{"compound": "SrMgCu2Ag2", "space_group": "P-3m1", "method": "r2SCAN-L", "mean atomic volume [Å³/atom]": 20.8}
{"compound": "monoclinic Ga₂MgSe₂Te₂", "space_group": "C2, monoclinic", "method": "r²SCAN", "mean atomic volume [Å³/atom]": 29.1}
{"compound": "cubic NbHfF₆", "space_group": "Fm-3m, cubic", "method": "r²SCAN", "remark": "doubtful: a missing or small moment may come from starting with too little spin, or none", "mean atomic volume [Å³/atom]": 17.9}
{"compound": "V4InGaC2", "space_group": "P-6m2", "method": "HSE03", "mean atomic volume [Å³/atom]": 12.3}
{"compound": "rhombohedral Nb₃C₂", "space_group": "R-3c, rhombohedral", "method": "HSE", "mean atomic volume [Å³/atom]": 12.8}
{"compound": "monoclinic ZnTeO₄", "space_group": "P2/c, monoclinic", "system": "+1.2% biaxial strain in the (010) plane", "method": "r2SCAN+D3(BJ)-ATM+SOC", "mean atomic volume [Å³/atom]": 11.2}
{"compound": "2H-WTe2", "space_group": "P63/mmc", "method": "r2SCAN+rVV10", "mean atomic volume [Å³/atom]": 25.7}
{"compound": "hexagonal ScHf₂N", "space_group": "P6₃/mmc, hexagonal", "system": "+2.4% uniaxial strain along [11-20]", "method": "r²SCAN", "mean atomic volume [Å³/atom]": 17.9}
{"compound": "delta′-niobium mononitride", "space_group": "P6₃/mmc, hexagonal", "system": "-0.75% uniaxial strain along [1-100]", "method": "CHGNet 0.3.0 (machine-learned potential)", "mean atomic volume [Å³/atom]": 10.8, "expt.": "unstrained NbN (P63/mmc): volume 10.55 Å³/atom (diffraction)"}
{"compound": "Ta2WSnTe8", "space_group": "P3m1", "method": "rVV10", "mean atomic volume [Å³/atom]": 29.0}
{"compound": "tetragonal PtZnCaGe₂", "space_group": "I-4m2, tetragonal", "method": "BLYP", "mean atomic volume [Å³/atom]": 20.3}
{"compound": "rhombohedral carbon disulphide", "space_group": "R-3c, rhombohedral", "system": "at 4 GPa", "method": "DFT-LDA", "mean atomic volume [Å³/atom]": 18.3}
{"compound": "rhombohedral Ca₂BN₂Cl", "space_group": "R-3m, rhombohedral", "method": "PET-OMAD-S (machine-learned potential)", "mean atomic volume [Å³/atom]": 17.2, "expt.": "Ca2BN2Cl (Pnma): volume 16.94 Å³/atom (diffraction)"}
{"compound": "tetragonal Ga₂ZnSiAs₄", "space_group": "I-42m, tetragonal", "system": "+1% biaxial strain in the (100) plane", "method": "OFR2", "mean atomic volume [Å³/atom]": 22.0}
{"compound": "K2BaPtO4", "space_group": "I-4m2", "method": "optB88-vdW", "mean atomic volume [Å³/atom]": 17.4}
{"compound": "tetragonal xenon difluoride", "space_group": "I4/mmm, tetragonal", "method": "HSE06+D3", "mean atomic volume [Å³/atom]": 23.0}